First-principles data

PdSn2 [Pnnm, No. 58]
functional: GGA-PBEsol
formation energy: -0.4 eV per atom
measured: PdSn2 (I41/acd): formation enthalpy = -150 kJ/mol (at 300 K, by direct drop calorimetry)

NbRe3 [P42/mmc]
functional: r2SCAN+SOC
density of states within about 0.2 eV of the Fermi level: 0.787 states/eV per atom

ordered In0.75Ga0.25Te0.5Se0.25S0.25 [Cm, No. 8], [001]–[010] shear strain: +2.25%
functional: HSE06+D3(BJ)
calculated smallest direct gap: 1.134 eV
energy relative to the unstrained cell: 1.174 meV/atom
shear stress: 0.564 GPa

ordered HgS0.25Se0.5Te0.25 [P3m1, No. 156]
functional: GGA-PBEsol
volume: 29 Å³ per atom

α-quartz GeO2 [P3121]
functional: G0W0+BSE
binding energy of the lowest direct exciton: 0.751 eV
energy of the lowest bright exciton: 5.818 eV
refractive index at 589 nm with excitons: 1.754
measured: refractive index = 1.735 (quartz)

Ag2CdGeSe3Te [Cm, No. 8]
functional: HSE
volume: 28 Å³ per atom

ordered ZrSiTe0.5Se0.5 [P4mm, No. 99], +2% biaxial strain in (110), no Poisson relaxation
functional: GGA-PBEsol
density of states within about 0.2 eV of the Fermi level: 0.111 states/eV per atom
energy relative to the unstrained cell: 10.10 meV/atom
mean in-plane stress, positive in tension: 3.837 GPa

Rb4OBrI [I4mm, No. 107]
functional: optB88-vdW
calculated smallest direct gap: 0.540 eV

LaLuInF7 [Amm2]
functional: SevenNet-0 (machine-learned potential)
volume: 19 Å³ per atom

Ga2AlAsSb2 [I-4m2, No. 119], uniaxial strain ∥ [110]: -3%, transverse dimensions constant
functional: r²SCAN
density of states within about 0.2 eV of the Fermi level: 0.346 states/eV per atom

PtCu4 [I4/m, No. 87]
functional: r²SCAN
density of states within about 0.2 eV of the Fermi level: 0.307 states/eV per atom

ordered Mg0.5Zn0.5Lu [P4/mmm, No. 123]
functional: r²SCAN
volume: 23 Å³ per atom

ordered W0.5Mo0.5Co [Cmmm, No. 65], constrained to the TaMoCo2 lattice
functional: HSE
density of states within about 0.2 eV of the Fermi level: 0.389 states/eV per atom
spin polarisation near the Fermi level: -1.62 %
largest spin moment on one atom: 1.939 μB

ordered Zr0.5Hf0.5S1.5Se0.5 [P3m1, No. 156]
functional: rVV10
electron effective mass: 0.69 electron masses

alpha-TeO2 [P41212], -1% biaxial strain in the (110) plane
functional: GGA-PBEsol
energy relative to the unstrained cell: 1.355 meV/atom
mean in-plane stress, positive in tension: -1.556 GPa

RuNO2F6 [Cmmm, No. 65], 3 GPa
functional: r2SCANh
largest spin moment on one atom: 1.868 μB

ordered PbGe0.75Sn0.25 [R3m, No. 160]
functional: DFT-LDA
density of states within about 0.2 eV of the Fermi level: 0.168 states/eV per atom

Nb6NiPt [Pm-3, No. 200]
functional: HSE
calculated band gap: 0.0 eV

BeCd2STe2 [P63mc, No. 186]
functional: TASK
calculated smallest direct gap: 1.499 eV

ordered Ge0.75Si0.25 [P3m1, No. 156]
functional: optB88-vdW
calculated band gap: 0.0 eV

ordered BeMgSe1.5Te0.5 [R3m, No. 160], uniaxial strain ∥ [1-100]: -2%
functional: HSE
calculated smallest direct gap: 1.865 eV

HfPt2S3Se3 [P3m1, No. 156]
functional: rVV10
remark: doubtful: the gap is so narrow that the bands may be inverted
hole mass (harmonic mean over directions): 0.580 m_e

InO [I4/mmm, No. 139], (001) biaxial strain, ε = +2%
functional: PET-OMAD-S+D3(BJ) (machine-learned potential)
energy relative to the unstrained cell: 7.078 meV/atom
mean in-plane stress, positive in tension: 3.080 GPa

GeSb2Se2Te2 [R-3m], -2% biaxial strain in the (10-10) plane
functional: r²SCAN
density of states within about 0.2 eV of the Fermi level: 0.167 states/eV per atom
energy relative to the unstrained cell: 6.055 meV/atom
mean in-plane stress, positive in tension: -1.586 GPa